Ge2SbGaTe5 [#156], (0001) in-plane biaxial strain of +1.6% by PBE (remark: doubtful) => density of states N(E) averaged over approximately EF ± 0.2 eV 0.234 states/eV per atom
MgVPCl [#123], -2.25% biaxial (001) strain at constant perpendicular cell length by PBE => net magnetization 0.00 μB per atom
VMoSTe3 [#156], with the lattice vectors of WMoSTe3 by LDA => net magnetization 0.14 μB per atom
CaCo2O4 [#59] by r²SCAN+rVV10 (remark: doubtful) => harmonic mean of the directional hole effective masses 5.628 m_e
Mo2SeTe3, two-dimensional crystal, uniaxial Δa/a0 = -0.5%, with a the shortest lattice vector by HSE06 (remark: doubtful) => IP 5.47 eV
orthorhombic magnesium silicon nitride, (010) in-plane biaxial strain of +2% by PBEsol (remark: without LO-TO splitting) => highest phonon wavenumber at q = 0 (without LO–TO splitting) 922 cm⁻¹ [experiment: unstrained MgSiN2 (wurtzite-derived orthorhombic, Pna21): highest zone-centre phonon = 1026 cm⁻¹ (powder, Raman)]
Ti2CN [#123], uniaxial strain ε = +1.6% along [100] by PET-MAD-S 1.6 (machine-learned potential) => lowest zone-center optical phonon frequency (negative if imaginary) 249.4 cm⁻¹
Cr2MoO9 [#164], with the lattice vectors of Re2MoO9 by PBEsol (remark: doubtful) => density of states N(E) averaged over approximately EF ± 0.4 eV 0.576 states/eV per atom
Pb4GeSe3Te2 [#8] by PBE => harmonic mean of the directional hole effective masses 0.211 m_e, Voigt–Reuss–Hill shear modulus 10.54 GPa, Young's modulus (Voigt–Reuss–Hill average) 28.44 GPa, Poisson's ratio from the Hill-averaged bulk and shear moduli 0.349, polycrystalline longitudinal elastic wave velocity vl 2.478 km/s
Co6MoSi6 [P6/mmm] by PBE => density of states N(E) averaged over approximately EF ± 0.4 eV 0.665 states/eV per atom
TiMoN2 [#187], (0001) in-plane biaxial strain of -0.8% by LDA => volume 9.4 Å^3/atom
RhNi [#166] by r²SCAN => net magnetization 0.77 μB per atom
MgZnO2 [#166], uniaxial strain ε = +1.5% along [11-20] by r²SCAN => ε(0) 16.5
hafnium zirconate [#7], uniaxial strain ε = +0.8% along [010] by GW (G0W0 from PBE) => calculated band gap 5.63 eV
VNbO4 [#65], (001) in-plane biaxial strain of +1.6% by PBEsol => density of states N(E) averaged over approximately EF ± 0.2 eV 0.524 states/eV per atom, spin polarization P close to the Fermi level 79.67 %, highest spin magnetic moment among all atomic sites 1.447 Bohr magnetons, E_strained − E_unstrained 5.986 meV/atom, mean biaxial stress (tension positive) 5.902 GPa
Ge5C [P-62m] by MACE-MPA-0 (machine-learned potential) => E_f 0.28 eV per atom